First-principles data

formula; space group; case; functional; remark; result; measured
Sr2Ag4ZnAl3; P-4m2; point defect Tl(Al) (4-fold site), 1 of 12 replaced; HSE06 hybrid DFT; -; energy of substitution 0.12 eV; -
Ba2ZnAsSb; Cmc21; -; DFT (PBEsol); -; atomic volume 32.2 Å^3/atom; -
Sr2Pt4Ga3Sn; P-4m2; point defect Ge(Sn), 1 of 4 replaced; HSEsol; -; average DOS within approximately ±0.4 eV of the Fermi level 0.404 states/eV per atom; -
NaInP; C2/m; neutral point defect V(Na), 36-atom cell, μi = μi(pure element); r2SCAN+rVV10; -; defect formation energy 1.62 eV; -
AgInSe2; R-3m; point defect Sc(In), 1 of 7 replaced; HSE06 hybrid DFT; -; average DOS within approximately ±0.4 eV of the Fermi level 0.088 states/eV per atom; -
Y6Ga2Al; P-62m; -; DFT-LDA; -; average DOS within approximately ±0.2 eV of the Fermi level 1.491 states/eV per atom; -
TaRu5Si4; -; thin (101)-oriented layer, about 9 Å thick, orientation given in the ordered crystal's axes, with iridium in place of the outermost ruthenium; r2SCAN-L; -; WF 4.74 eV; -
AuAg4Al; Cmmm; (010) face, 12.5 Å thick layer; HSE03; -; theoretical bandgap 0.00 eV; -
orthorhombic Ba2In2O5; -; point defect P(O) (site 2 of 3), 1 of 20 replaced; DD-RSH-CAM; -; "theoretical largest gap near EF 2.400 eV; theoretical energy of the lowest unoccupied state relative to the highest occupied state 2.400 eV; cell spin magnetic moment 1 μB; maximum local spin moment 0.502 μB"; Ba2In2O5 (Ima2): optical gap = 2.94 eV (at an unstated temperature, by diffuse reflectance spectroscopy, on a polycrystal)
AsSeCl; -; neutral Cl vacancy in a sheet, 36-atom cell; HSE06 hybrid DFT; doubtful; cell spin magnetic moment 1 μB; -
16H polytype of CdI2; P63mc; 2D slab, layer count 3; HSE06+D3; -; cleavage energy Ecl 0.14 J/m^2; -
SrPtCuGa2; Cmme; point defect Al(Ga) (5-fold site), 1 of 12 replaced; r2SCAN meta-GGA; -; "a 6.257 Å; b 6.272 Å; unit cell dimension c 9.871 Å; mean dopant-site bond length (CN = 5) 2.488 Å; relative change in volume per atom 0.147 %"; -
Ta4Ir5Zn; P4/mmm; (110) face, 8.1 Å thick layer; r2SCAN meta-GGA; -; average DOS within approximately ±0.2 eV of the Fermi level 0.711 states/eV per atom; -
Ba8SrPt4; P-1; -; r2SCAN meta-GGA; -; average DOS within approximately ±0.4 eV of the Fermi level 0.646 states/eV per atom; -
Ba2CoSi2O7; P-421m; Cu substituting for Co, 1 in 4; PBEsol+DMFT; -; "largest long-lived d-shell local moment in the paramagnetic state 2.878 μB; instantaneous d-shell moment (maximum over sites) 2.900 μB"; -
ordered AlP0.4Sb0.6; I-4m2; (100) face, 8.3 Å thick layer; SevenNet-l3i5 (machine-learned potential); -; surface energy σ 0.58 J/m^2; -
Ca2YZn3; P4/mmm; (110) face, 10.1 Å thick layer; SCAN+rVV10; -; WF 3.39 eV; -
Fe6Pt2PdNi; P4mm; -; r2SCAN+rVV10; -; "average DOS within approximately ±0.4 eV of the Fermi level 0.644 states/eV per atom; spin polarization near the Fermi level -59.27 %; maximum local spin moment 3.284 μB"; -
EuRu2As2; I4/mmm; (101) face, 7.7 Å thick layer; PET-OMat-S (machine-learned potential); -; surface energy σ 1.52 J/m^2; -
Co; P6/mmm; (10-11) face, 9.8 Å thick layer; MEAM (force field); doubtful; surface energy σ 1.87 J/m^2; Co (Fm-3m): mean surface energy = 2.282 J/m² (high temperature, near melting point)
Ag2TcI6; R-3; neutral point defect V(Ag), 36 atoms per supercell; HSE06 hybrid DFT; -; average DOS within approximately ±0.4 eV of the Fermi level 0.648 states/eV per atom; -
BaCu3O4; Cmmm; -; WC; doubtful; maximum local spin moment 0.023 μB; -
CuAl2O4; I41/amd; point defect Fe(Al), 1 of 8 replaced; r2SCAN meta-GGA; doubtful: it includes the strain energy of another functional's geometry; energy of substitution 4.17 eV; -
ordered Zr1.5Ti1.5TaSi4; Pm; -; HISS; -; average DOS within approximately ±0.4 eV of the Fermi level 0.374 states/eV per atom; -
RhCu5; Cmmm; (100) face, 7.3 Å thick layer; HSE06 hybrid DFT; -; theoretical bandgap 0.00 eV; -
ZrVGe; I4/mmm; Ti substituting for V, 1 in 10; MACE-MPA-0 (machine-learned potential); -; energy of substitution -0.42 eV; -
NbRhSi; Pnma; -; TM; -; average DOS within approximately ±0.4 eV of the Fermi level 0.413 states/eV per atom; -
Y2ZnIn; P4/mmm; (110) surface, 5.1 Å film; r2SCAN meta-GGA; doubtful; average DOS within approximately ±0.2 eV of the Fermi level 1.138 states/eV per atom; -
SrBi2O6; P63/mcm; (10-11) face, 8.8 Å thick layer; HISS; -; E_vac − E_CBM 5.96 eV; -
CaLaCuTe3; P21/m; (010) face, 8.6 Å thick layer; r2SCAN meta-GGA; -; surface energy σ 0.56 J/m^2; -
Ni2V2O7; C2/m; point defect N(O) (2-fold site), 1 of 21 replaced; r2SCAN+rVV10; -; "theoretical largest gap near EF 0.970 eV; theoretical energy of the lowest unoccupied state relative to the highest occupied state 0.000 eV"; -
theta-Al2O3; C2/m; -; DFT-LDA; -; "theoretical largest gap near EF 4.567 eV; theoretical energy of the lowest unoccupied state relative to the highest occupied state 4.567 eV"; band gap = 7.4 eV (θ)